DFT results

With r2SCAN+rVV10, we obtain for a (111) slab of monoclinic Ca2(O2)F2 (C2/m) a surface energy of 0.5 J/m2.
With Boltzmann equation in PET-MAD, on a structure that the potential relaxed and DFT didn't, we obtain for hexagonal Pt3TiO8 (P6_3mc) (temperature: 300, grain: 50) a share of the lattice thermal conductivity that is tunnelling between modes at 300 K by the Boltzmann equation in a learned potential of 0.99 %, a share of the heat-carrying phonons' scattering that is by four-phonon collisions at 300 K by the Boltzmann equation in a learned potential of 3.0 %, a free path beyond which half of the heat is carried at 300 K by the Boltzmann equation in a learned potential of 186.1 nm, a lattice thermal conductivity along a at 300 K by the Boltzmann equation in a learned potential of 31.31 W/(m K), a lattice thermal conductivity along b at 300 K by the Boltzmann equation in a learned potential of 31.31 W/(m K) and a lattice thermal conductivity along c at 300 K by the Boltzmann equation in a learned potential of 15.02 W/(m K).
Calculations on triclinic Ca9Sn3Si4O16I8 (P1) with HSE06 yield a calculated band gap of 3.8 eV.
Calculations on monoclinic Cs2In2OTeS2 (C2/c) with a learned potential, on a structure that the potential relaxed and DFT didn't yield a volume by a learned potential, on a structure that it relaxed and DFT didn't of 32.27 Å³ per atom, a formation energy by a learned potential, on a structure that it relaxed and DFT didn't of -1.210 eV per atom and an energy above rivals by a learned potential, on a structure that it relaxed and DFT didn't of 106 meV per atom.
Calculations on cubic CrCo20Sn2B6 (Fm-3m) with r²SCAN yield a volume of 10 Å³/atom.
With the Boltzmann equation for a metal (on r2SCAN's electron-phonon coupling, with PBEsol's spin-orbit correction), we obtain for hexagonal Hf2CdN (P6_3/mmc) (spin-orbit: if heavy) a phonon-limited resistivity at 300 K in r2SCAN, with any correction for spin-orbit coupling of 24.84 μΩ cm, a phonon-limited resistivity at 300 K along the best direction of 20.64 μΩ cm, a ratio of the highest to the lowest resistivity by direction of 2.03, a mean free path of electrons at 300 K in r2SCAN, with any correction for spin-orbit coupling of 7.6 nm, a Drude lifetime of the electrons at 300 K in r2SCAN, with any correction for spin-orbit coupling of 12.4 fs and a resistivity at 300 K of a square wire 8 nm wide in r2SCAN, with any correction for spin-orbit coupling of 35.0 μΩ cm.
With r2SCAN+rVV10, we obtain for a (0001) slab of trigonal BiSbB3N3 (P3) a surface energy of 0.1 J/m2.
With r²SCAN, we obtain for tetragonal MgBeSi2As4 (I-4) (temperature: 300) a lattice thermal conductivity in its best direction at 300 K by the Boltzmann equation in r2SCAN of 31.18 W/(m K), a mean lattice thermal conductivity with one isotope of each element at 300 K by the Boltzmann equation in r2SCAN of 30.91 W/(m K), a share of the heat-carrying phonons' scattering that is by four-phonon collisions at 300 K by the Boltzmann equation in r2SCAN of 9.6 %, a free path beyond which half of the heat is carried at 300 K by the Boltzmann equation in r2SCAN of 195.1 nm, a lattice thermal conductivity along a at 300 K by the Boltzmann equation in r2SCAN of 31.18 W/(m K) and a lattice thermal conductivity along b at 300 K by the Boltzmann equation in r2SCAN of 31.18 W/(m K).
With r2SCAN+U, we obtain for orthorhombic Li2FeRhO4 (Imma) a shear modulus of 66 GPa and a Young's modulus of 171 GPa.
Calculations on monoclinic Cu3TiTa3O11 (C2) with r2SCAN+U yield a bulk modulus of 204 GPa.
Calculations on CaLa2Si2S2 (R-3m) with r²SCAN yield a shear modulus of 40 GPa and a Young's modulus of 101 GPa.
With r2SCAN+rVV10, we obtain for tetragonal praseodymium oxytelluride (I4/mmm) a density of 6.78 g/cm³ and an energy above competing phases of -185 meV/atom.
Calculations on tetragonal LuAg4 (I4/m) with r²SCAN yield a volume of 19 Å³/atom. Experimentally, it has a volume of 18.50 Å³/atom (diffraction).
With r²SCAN, we obtain for the (310) surface of LiAuSb (F-43m) a surface energy of 0.3 J/m2.
Calculations on a (010) slab of orthorhombic K2NaTeSe2Cl (Amm2) with r2SCAN+rVV10 yield an ionization energy of 4.0 eV.
Calculations on the (110) surface of TiRuRhAl (F-43m) with r²SCAN yield a surface energy of 2.7 J/m2.
Calculations on a (0001) slab of hexagonal ThBeSi (P6_3/mmc) with r²SCAN yield a surface energy of 2.0 J/m2.
Calculations on orthorhombic CaGa2N2 (Pnnm) with r²SCAN yield an energy of formation of -0.7 eV/atom.
With r²SCAN, we obtain for a (010) slab of monoclinic Os8Al4Ge3Si6 (Cc) a surface energy of 2.3 J/m2.
Calculations on CrNbO4 (P2/c) with r²SCAN yield a largest atomic moment of 2.38 μB, a magnetisation of 0.00 T and a lead of parallel spins over the best other order of -12 meV per magnetic atom.
With r²SCAN, we obtain for a (311) slab of orthorhombic Ac2BiO2 (Cmce) (remark: perhaps lowered by a distortion) a surface energy of 0.7 J/m2.
Calculations on Rb2In2O3 (R32) with r2SCAN+rVV10 yield a calculated band gap of 1.8 eV.
Calculations on Rb2Ag5Au5 (Pmmm) with phonons alone in r2SCAN, at 300 K yield a mean free path of electrons at 300 K in r2SCAN of 17.6 nm.
Calculations on monoclinic rhodium orthovanadate (C2/m) with r2SCAN+U yield a volume of 12 Å³/atom.
With r2SCAN+rVV10, we obtain for tetragonal HgZn3Te4 (I-42m) a density of 6.36 g/cm³, an energy above competing phases of 5 meV/atom and a cohesive energy of 2.41 eV/atom.
With HSE06, on the structure from r2SCAN+U, of the electrons alone, at long wavelengths, we obtain for monoclinic LaGdCuTiO6 (Pc) a birefringence of 0.072 and a refractive index of 2.228.
With r²SCAN, we obtain for KVO3 (Pma2) an energy of formation of -2.5 eV/atom. In experiments on KVO3 (orthorhombic, Pbcm), the formation enthalpy is -1170 kJ/mol.
Calculations on K2Sn2O3 (I213) with evGW0 from r2SCAN yield a least direct gap by evGW0 of 2.80 eV.
With r²SCAN, we obtain for a (211) slab of tetragonal MoTc2Si (P4_2/mmc) a surface energy of 2.3 J/m2.
Calculations on orthorhombic Ni2FeS3 (C222_1) with r²SCAN yield a volume of 15 Å³/atom.
Calculations on TiVTc2 (Fm-3m) (spin-orbit: if heavy) with r2SCAN with the coupling to phonons yield a Sommerfeld coefficient γ in r2SCAN, with any correction for spin-orbit coupling of 9.15 mJ/(mol K²).
With HSE06, we obtain for trigonal Be5PtTe6 (P-3m1) a calculated band gap of 0.0 eV.